PtRu2Nb (space group P4/mmm) was studied in r2SCAN, where its a-axis length equals 3.919 angstrom, its unit-cell parameter c equals 3.845 angstrom, its calculated density equals 13.78 g cm⁻³, its ⟨dNN⟩ equals 2.745 angstrom, its shortest Ru nearest-neighbour distance equals 2.745 angstrom and its longest Ru–X distance (X = first-shell neighbor) equals 2.771 angstrom.

Within r2SCAN, Ir2Ru (space group Immm) is found to have an atomic volume of 14.0 A^3/atom.

Ru2MgGe2 (space group I4/mmm) was studied in N12, where its atomic volume equals 16.6 A^3/atom.

Cu4Sr3BaSb4 (space group C2/m) was studied in SevenNet-l3i5 (machine-learned potential), where its bulk modulus B equals 46 GPa.

CdNaTlO2 (space group C2/m) was studied in B3LYP, where its computed energy gap equals 2.19 eV.

Within AM05, FeO (space group Cmcm) is found to have a density of states within about 0.4 eV of the Fermi energy of 0.735 states/eV per atom and a highest spin moment of any atom of 3.318 μB. When FeO (Fm-3m) is measured, the ordered moment is 4.03 μB (for Fe, for the composition Fe₀.₉₉O, at 8 K, by neutron diffraction, on a powder).

TaNO (space group I41md) (-4.5% biaxial strain in the (001) plane, other dimensions held) was studied in r2SCAN, where its ⟨dNN⟩ equals 1.919 angstrom, its shortest O nearest-neighbour distance equals 1.899 angstrom and its longest O–X distance (X = first-shell neighbor) equals 1.899 angstrom.

CdS (cadmium sulfide) (space group R3m) was studied in PET-MAD-S 1.6 (machine-learned potential), where its atomic volume equals 25.4 A^3/atom. Experimentally, CdS (F-43m) has a volume of 24.81 Å³/atom (diffraction).

Within rev-vdW-DF2, PtRh2LaB (space group P4/mmm) is found to have an atomic volume of 15.9 A^3/atom.

Within r2SCAN, CaF2-type cobalt disilicide (-3% uniaxial strain along [111]) is found to have an atomic volume of 12.3 A^3/atom. In the lab, unstrained CoSi2 (Fm-3m) shows a volume of 12.87 Å³/atom (diffraction).

Au4Al (space group C2/m) was studied in PBEsol, where its density of states within about 0.2 eV of the Fermi energy equals 0.294 states/eV per atom, its ħω_p (directional average) equals 7.587 eV and its direction-averaged ρλ equals 9.762 10⁻¹⁶ Ω m².

Within Stillinger-Weber (force field), Cd3Zn2S4Se (space group R3m) (-1.5% uniaxial strain along [11-20]) is found to have an E(ε) − E(0) of 1.708 meV atom⁻¹ and a uniaxial stress (+ tensile, − compressive) of -1.558 GPa.

WRb3O3F3 (space group R3) was studied in optB88-vdW, where its lowest zone-center optical phonon frequency (negative if imaginary) equals 47.89 cm^-1.

Ta2SbAsO10 (space group P-4) was studied in r2SCAN, where its highest Γ-point phonon frequency of the simulation cell equals 948.9 cm^-1 and its enthalpy of mixing ΔH_mix from the P4/n end members TaAsO5 and TaSbO5 equals 19.87 meV atom⁻¹.

Within r2SCAN, Ca4Cu3AuGa2 (space group Cm) (-1% biaxial strain in the (001) plane) is found to have a density of states within about 0.2 eV of the Fermi energy of 0.451 states/eV per atom, an E(ε) − E(0) of 1.609 meV atom⁻¹ and an avg. in-plane stress (+ = tension) of -1.244 GPa.

Sn3CdTeSSe2 (space group Amm2) was studied in HSE06, where its computed energy gap equals 0.00 eV.

InCu2Mg4 (space group R-3m) was studied in r2SCAN, where its density of states within about 0.2 eV of the Fermi energy equals 0.331 states/eV per atom.

Within HSE06, Pt2RhTa3 (space group P4/mmm) is found to have a density of states within about 0.2 eV of the Fermi energy of 0.493 states/eV per atom.

Te2P2Se (space group C2/m) was studied in r2SCAN+D3(BJ), where its computed energy gap equals 0.33 eV.

Within PBEsol, Cu2InAlO4 (space group C2/m) is found to have a lowest zone-center optical phonon frequency (negative if imaginary) of 104.7 cm^-1.

Within LDA, chalcopyrite magnesium silicon arsenide is found to have an atomic volume of 22.9 A^3/atom.

γ-titanium aluminide was studied in PBEsol, where its lowest zone-center optical phonon frequency (negative if imaginary) equals 271.6 cm^-1.

Within PBEsol, B1 indium arsenide is found to have a calculated density of 6.979 g cm⁻³, a ⟨dNN⟩ of 2.826 angstrom, an a-axis length of 5.652 angstrom and a mean bond length between the As site and its 6 nearest neighbours of 2.826 angstrom. When InAs (sphalerite, F-43m) is measured, the density is 5.66 g/cm³.

ZnCd5Se3STe2 (space group Cm) was studied in CAM-B3LYP, where its atomic volume equals 29.5 A^3/atom.

ZnCaSi3 (space group I4mm) was studied in r2SCAN, where its density of states within about 0.2 eV of the Fermi energy equals 0.264 states/eV per atom, its ħω_p (directional average) equals 6.926 eV, its unscreened plasma energy in the basal plane equals 8.287 eV, its direction-averaged ρλ equals 11.96 10⁻¹⁶ Ω m² and its ρ0λ within the basal plane equals 8.590 10⁻¹⁶ Ω m².

HgCdSeTe (space group R3m) (+3% biaxial strain in the (0001) plane) was studied in HSE06, where its computed Eg (direct) equals 0.279 eV, its E(ε) − E(0) equals 13.90 meV atom⁻¹ and its avg. in-plane stress (+ = tension) equals 2.252 GPa.

TlCaSbI4Br2 (space group C2) was studied in PBEsol, where its atomic volume equals 40.6 A^3/atom.

Pd (space group R-3m) was studied in r2SCAN, where its phonon-limited in-plane resistivity ρab at 300 K equals 14.77 μΩ-cm, its e-ph resistivity at 300 K (I ∥ c) equals 23.98 μΩ-cm, its λep equals 0.515 and its electronic MFP λe (T = 300 K) equals 4.812 nm. In the lab, Pd (Fm-3m) shows a resistivity of 11 μΩ cm (293 K) and a resistivity of 11 μΩ cm (bulk value).

Y4Te3Se4 (space group C2/m) was studied in PBEsol, where its bulk modulus B equals 49 GPa.

BaSnN2 (space group I-42d) was studied in PBEsol+D3(BJ)-ATM, where its G_VRH equals 32.92 GPa, its E_Hill equals 88.29 GPa, its elastic constant C11 equals 210.4 GPa, its elastic constant C12 equals 74.55 GPa, its elastic constant C13 equals 66.56 GPa and its elastic constant C33 equals 86.73 GPa.

SnCa2F8 (space group C2/m) (+0.75% shear strain between [010] and [001]) was studied in PBEsol (remark: without LO-TO splitting), where its highest Γ-point phonon frequency equals 604 cm^-1.

Al5Ga (space group C2) was studied in PET-OMAD-S (machine-learned potential), where its highest Γ-point phonon frequency of the simulation cell equals 417.7 cm^-1.